Calculated properties

| Compound | Symmetry | System | Method | Result | experiment |
|---|---|---|---|---|---|
| Be2SeS | P-4m2 | - | PBEsol | D_calc 3.454 g/cm³; mean nearest-neighbour (NN) spacing 2.140 angstrom; average distance d_avg from Se to the 4 nearest atoms 2.201 angstrom; average distance d_avg from S to the 4 nearest atoms 2.120 angstrom | - |
| Cd2CaP2 | #164 | -1.2% biaxial strain parallel to (0001) | PBE+D4 | theoretical E_gap 0.87 eV | unstrained Cd2CaP2 (P-3m1): band gap 1.58 eV (powder, photoluminescence) |
| ZrIn3N4 | Pm-3m | - | PET-OMAD-S (machine-learned potential) | compression modulus 174 GPa | - |
| rock-salt magnesium monoxide | - | - | HSE06@PBE | theoretical E_gap 6.47 eV | band gap 7.7 eV (approximate) |